GaSiGe₂C₃N [Pm] was studied in r²SCAN, where its volume equals 11.4 Å³ per atom.
Ni₂GeS₄ [Fd3̄m] (-1.5% biaxial strain in the (001) plane) was studied in PBEsol, where its volume equals 16.2 Å³ per atom.
CsMg₃CdBi₃ [Pmm2] was studied in r2SCAN+D3(BJ), where its volume equals 33.1 Å³ per atom.
Hf₄Mo [R3̄m] was studied in PBEsol, where its volume equals 20.0 Å³ per atom.
Cd₃Dy [Fm3̄m] was studied in MACE-MPA-0 (machine-learned potential) (remark: not the ground state), where its volume equals 23.1 Å³ per atom.
RaMoF6 [R-3m] (-1% biaxial strain in the (11-20) plane) was studied in r²SCAN, where its volume equals 15.6 Å³ per atom.
SrCoNi₄ [P6̄m2] was studied in r²SCAN, where its volume equals 14.3 Å³ per atom.
Sc2PSb [P63/mmc] was studied in LDA, where its volume equals 20.5 Å³ per atom.
Within PBEsol, Fe₂Ru₉Zn [P4/mmm] is found to have a volume of 12.9 Å³ per atom.
Within PBEsol, CoAgRu₅ [R3m] is found to have a volume of 13.5 Å³ per atom.
sulfuric anhydride [P2₁/c] (-1% uniaxial strain along [001]) was studied in SevenNet-0+D3(BJ) (machine-learned potential), where its volume equals 13.4 Å³ per atom. As measured, unstrained SO3 (P21/c) has a volume of 13.78 Å³/atom (diffraction).
Ba2MgSe2F2 [P-4m2] was studied in HSE06, where its volume equals 24.6 Å³ per atom.
Within PBEsol, Fe2CoB2 [Immm] is found to have a volume of 8.4 Å³ per atom.
C₉H₃I₂NO₂S [C2/c] was studied in r2SCAN+D4, where its volume equals 15.1 Å³ per atom.
ZnCdHg4Se2Te4 [C2] was studied in MACE-MPA-0+D3(BJ) (machine-learned potential) (remark: doubtful: it relaxed to a cell whose proportions differ from the given one's by over 8%), where its volume equals 28.7 Å³ per atom.
Co₄AgNiAl₂ [Cmmm] was studied in PBEsol, where its volume equals 11.8 Å³ per atom.
Mo₂SnS₂Se₄ [P3m1] was studied in r2SCAN+rVV10, where its volume equals 21.9 Å³ per atom.
Within PBEsol, Co₂PtIr₂Al₃ [Pmm2] is found to have a volume of 13.0 Å³ per atom.
Within MACE-MPA-0 (machine-learned potential), 4H-elemental silver [P6₃/mmc] (-1% uniaxial strain along [0001]) is found to have a volume of 17.9 Å³ per atom. As measured, unstrained Ag (P63/mmc) has a volume of 18.04 Å³/atom (diffraction).
Ca2Nb2SnGe [Cmcm] (+1% uniaxial strain along [010]) was studied in HSE06, where its volume equals 23.7 Å³ per atom.
CO2 [P42/mnm] (at 1 GPa) was studied in PBEsol+D3, where its volume equals 12.3 Å³ per atom. In experiments on CO2 (Pa-3) at ambient pressure, the volume is 14.82 Å³/atom (150 K, diffraction).
C26H18Se2 [P-1] (at 0.5 GPa) was studied in r2SCAN+D3(BJ), where its volume equals 10.0 Å³ per atom. Measurements on C26H18Se2 (P-1) at ambient pressure find a volume of 11.06 Å³/atom (292 K, diffraction).
Within PBEsol, Zn₂InPN₄ [I4̄] is found to have a volume of 11.5 Å³ per atom.
chalcopyrite cadmium tin diarsenide was studied in sX-LDA, where its volume equals 27.4 Å³ per atom.